Simulation summary

1. Mo4ReS9Te (#8), -1.6% equibiaxial strain in (001): rVV10 lattice parameter a 17.88 Å, lattice constant b 3.225 Å, c-axis length 9.991 Å, D_calc 5.712 g/cm³, average nearest-neighbor distance 2.445 Å, minimum first-shell coordination distance d_min of Re 2.409 Å
2. Sc2MnAuC (#123): HSE03 (remark: not the ground state) calculated band gap 0.00 eV
3. VCo2Pb (#225): r2SCAN meta-GGA net magnetic moment μ 0.75 μB per atom
4. ZrRhGa (#194): vdW-DF-cx volume 16.1 Å³ per atom
5. CdI2-type titanium ditelluride: r²SCAN+D3(BJ)+SOC calculated band gap 0.00 eV; vs expt.: band gap 0 eV (metallic, no gap)
6. tetragonal strontium hafnate: rSCAN calculated lowest direct bandgap 4.777 eV; vs expt.: SrHfO3 (Pnma): band gap 6.1 eV (film, spectroscopic ellipsometry)
7. W2Mo2NbCrC6 (#8), -2.4% equibiaxial strain in (001): r2SCAN meta-GGA volume 9.9 Å³ per atom
8. TaVS2Se2 (R3m): rev-vdW-DF2 D_calc 6.462 g/cm³, average nearest-neighbor distance 2.460 Å, lattice parameter a 3.321 Å, c-axis length 36.63 Å, average distance from the V site to its 6 nearest neighbors 2.443 Å
9. Cu7Pb (I4/mmm), on the lattice of Fe7Pb: DFT (PBEsol) (remark: doubtful: a control may not isolate what it is meant to, or may not be quite as described) elastic stiffness constant C44 42.81 GPa
10. La2SnN2Se2 (#139): PET-OMat-S+D3(BJ) (machine-learned potential) wavenumber of the lowest-lying optical phonon at the Brillouin zone centre (negative if imaginary) 69.07 cm-1
11. niobium monosulfide (#194), initial structure: wurtzite: rSCAN (remark: doubtful: it includes the strain energy of another functional's geometry) total energy with respect to the NiAs structure type 492.8 meV/atom
12. Nb2W3S2Se8 (#156): PET-OMat-S (machine-learned potential) (remark: doubtful: it includes the strain energy of another functional's geometry) enthalpy of formation -0.52 eV per atom
13. Sr2NiWO6 (I4/m): r2SCAN meta-GGA (remark: doubtful) CBM effective mass 0.91 m_e
14. C6H6N4O2 (#2), -1% equibiaxial strain in (100): r²SCAN+D3(BJ) (remark: doubtful) harmonic average of the effective mass of holes over crystal directions 4.344 m_e
15. Sr2Nb3O8 (C2/m): DFT-LDA (remark: doubtful: a missing or small moment may come from starting with too little spin, or none) density of electronic states g(E) within roughly 0.4 eV on either side of the Fermi level 0.313 states/eV per atom
16. K2SnCl4I2 (#139): MACE-MPA-0 (machine-learned potential) wavenumber of the lowest-lying optical phonon at the Brillouin zone centre (negative if imaginary) -38.90 cm-1
17. gold (#139): TPSS volume 17.6 Å³ per atom; vs expt.: Au (Fm-3m): volume 16.88 Å³/atom (293 K, diffraction)
18. ordered Al0.2Ga0.8Sb0.6As0.4 (#160): r²SCAN-L (remark: doubtful: it includes the strain energy of another functional's geometry) enthalpy of formation -0.28 eV per atom
19. Sc4CoCu3 (#123), -3.6% (001) biaxial strain, out-of-plane dimension fixed: r2SCAN meta-GGA calculated band gap 0.00 eV
20. Co7Ni2 (P-31m): DFT (PBEsol) volume 10.4 Å³ per atom
21. Co6HfGe4 (#187): HSE06 hybrid DFT calculated band gap 0.00 eV
22. MnTi2Se4 (C2/m), spins up-up-down: LDA (VWN) highest spin magnetic moment among all atomic sites 3.403 μB, ΔE vs. the calculation with initially parallel spins 23.29 meV per Mn atom
23. IrTl2BiO8 (#65): SevenNet-l3i5 (machine-learned potential) bulk elastic modulus 94 GPa
24. Ca3Mg6Sb2NAs3 (#157): HSE06 hybrid DFT calculated band gap 2.07 eV